Calculated properties

- CdZn3O4 (Cm, #8), at a pressure of 12 GPa: PBE+D3(BJ) calculated band gap 0.39 eV; vs observed: CdZn3O4 (alloy, P63mc): band gap 2.46 eV (film, near-band-edge luminescence)
- GaAl3S6 (R-3, #148): optB88-vdW calculated band gap 1.28 eV
- Tl2SiF6 (Fm-3m, #225), (111) biaxial strain, ε = -2%: rev-vdW-DF2 calculated band gap 4.79 eV
- CsCl-type RuSi (Pm-3m, #221): vdW-DF-C09 calculated band gap 0.00 eV; vs observed: RuSi (P213): band gap 0.31 eV (activated resistivity)
- HfGeO4 (I-4m2), on the lattice of HfSiO4: HSE06@PBE calculated band gap 5.74 eV
- YScInN3 (P3m1, #156), at the lattice parameters of YScGaN3: GW (G₀W₀@PBEsol) calculated band gap 2.01 eV
- Hf2ZrTiS8 (P-42m, #111): HSE06 calculated band gap 1.53 eV
- AuPb4 (Fd-3m, #227): MS2 calculated band gap 0.00 eV
- C5Si (P3m1, #156), (0001) biaxial strain, ε = +1.5%: non-SCC DFTB+LJ (tight binding) calculated band gap 4.59 eV
- FePd6Ag (P4/mmm, #123): LDA calculated band gap 0.00 eV
- CoNiGeSi (Pmm2, #25), -3% equibiaxial strain in (100), other strain components zero: optB86b-vdW (remark: doubtful: it relaxed to a cell whose proportions differ from the given one's by over 8%) calculated band gap 0.00 eV
- Sr2ZrRuO6 (I4/m, #87): AM05 calculated band gap 0.00 eV
- Cd2Ga2O5 (P-3m1, #164), at a pressure of 2 GPa: PBE0@PBE calculated band gap 2.68 eV
- VSn2NbS8 (P2/m, #10): LAK calculated band gap 0.00 eV
- Hg4S2SeTe (P3m1), P3m1 order with 30% unlike pairs: PBE0 calculated band gap 0.20 eV
- TiGeC2 (P63mc), +0.8% biaxial strain in the (0001) plane: PBE0 calculated band gap 2.80 eV
- SnGeSeTe (Pmn2_1, #31), (010) biaxial strain, ε = +3%: GLLB-SC calculated band gap 1.16 eV
- ZnSnO2 (Imma, #74), at a pressure of 6 GPa: HSE06@PBE calculated band gap 1.66 eV
- VAl3 (I4/mmm, #139), at the lattice parameters of NbAl3: PBE calculated band gap 0.00 eV
- AlN (P6_3/mmc, #194): GW (G₀W₀@PBEsol) calculated band gap 3.26 eV; vs observed: AlN (wurtzite, P63mc): band gap 6.2 eV (300 K, direct)
- ScPb2NbO6 (Amm2, #38), (001) biaxial strain, ε = -1%: WC calculated band gap 2.70 eV; vs observed: unstrained ScPb2NbO6 (alloy, Pm-3m): band gap 3.2 eV (optical absorption edge)
- alpha-MnTe, (0001) biaxial strain, ε = -2%: PBEsol calculated band gap 0.00 eV; vs observed: unstrained MnTe (NiAs type, P63/mmc): optical gap 1.3 eV (approximate value)
- InNbZr2H6 (Amm2), at 1.5 GPa: rVV10 calculated band gap 0.00 eV
- Ca2NCl (P-3m1, #164): PBE calculated band gap 2.21 eV
- GeSi5N8 (Pm, #6), (001) biaxial strain, ε = -3%: GFN1-xTB (tight binding) calculated band gap 4.01 eV
- InAlP2 (P-4m2, #115), uniaxial [001] strain of -0.5%: GW (G₀W₀@PBE) calculated band gap 2.27 eV; vs observed: Al0.5In0.5P (alloy, F-43m): smallest direct gap 2.61 eV (film, 6e+17 carriers per cm³, p-type cladding layer in laser structure, photoreflectance)
- GeSi3O8 (Cmmm, #65), +3.38% shear deformation between [010] and [001]: rSCAN calculated band gap 4.62 eV
- Tl2ClBr (R-3m): PBEsol calculated band gap 1.86 eV
- LuSc3Ga2Al2O12 (R3, #146): r2SCANh calculated band gap 5.90 eV
- HfSiO4 (P21): B3LYP+D3(BJ) calculated band gap 6.54 eV; vs observed: HfSiO4 (amorphous): band gap 6.0 eV
- Nb5N6 (P6_3/mcm, #193), (11-20) biaxial strain, ε = +1%: PBE calculated band gap 0.00 eV
- LiNaTa2O6 (P4/mmm, #123): PBE calculated band gap 2.30 eV